Simulation summary

Compound  Symmetry  Case  Theory  Remark  Highest-frequency Γ mode without LO–TO splitting [1/cm]  observed
Fe₂Ga₂Ge  P3̄m1, No. 164  -  DFT-r2SCAN  not the ground state; without LO-TO splitting  281  -
NiAs-type barium oxide  -  -  DFT-PBEsol  without LO-TO splitting  427  BaO (Fm-3m): highest zone-centre phonon 146 cm⁻¹ (infrared TO mode)
FeV₅  Cmmm, No. 65  -  DFT-HSE06  without LO-TO splitting  330  -
MgSSc₂SeTe₂  P1, No. 1  on the lattice of MgIn2SeSTe2  DFT-r2SCAN  without LO-TO splitting  336  -